Compound & Space group & Theory & Result & experiment \\
\hline
SrGeO3 & Pm-3m & GGA-PBE & lattice parameter a 3.854 Å & - \\
Ba$_{3}$P$_{3}$O$_{10}$Cl & Pca2$_{1}$ & r2SCAN+D4 & lattice parameter a 14.202 Å; lattice parameter b 5.579 Å; unit-cell edge length c 14.152 Å & a = 14.277, b = 5.597, c = 14.159 Å (293 K, diffraction, on the paper's own axes) \\
CoB & Pnma & revPBE+D3 & lattice parameter a 5.079 Å; lattice parameter b 3.029 Å; unit-cell edge length c 3.878 Å & a = 5.247, b = 3.045, c = 3.954 Å (Guinier powder XRD, on the paper's own axes) \\
KBO$_{2}$ & R$\bar{3}$c & r2SCANh & lattice parameter a 12.733 Å; unit-cell edge length c 7.239 Å & a = 12.77, c = 7.35 Å \\